DFT results

1. AsHf in P4/nmm: HSE06 calculated band gap Eg 0.00 eV
2. zinc-blende GaN in F-43m: LDA+SOC calculated band gap Eg 1.87 eV; vs measured: band gap 3.28 eV
3. ordered Hf₀.₅Ti₀.₅Ru in Fm3̄m, -1.2% biaxial strain in the (001) plane: HSE06 calculated band gap Eg 0.00 eV
4. D019 Fe₃Sn in P6₃/mmc, +1% uniaxial strain along [1-100], other dimensions held: BLYP calculated band gap Eg 0.00 eV
5. Be₃MgS₂Te₂ in Amm2: PBEsol calculated band gap Eg 0.76 eV
6. CaCsH₆Ir in F4̄3m: r2SCAN+SOC calculated band gap Eg 2.95 eV
7. La₂MgO₆Ti in C2/m: mTASK calculated band gap Eg 4.48 eV
8. Bi3SbS3Te3 in Pm, -2.4% uniaxial strain along [010], other dimensions held: TASK calculated band gap Eg 1.05 eV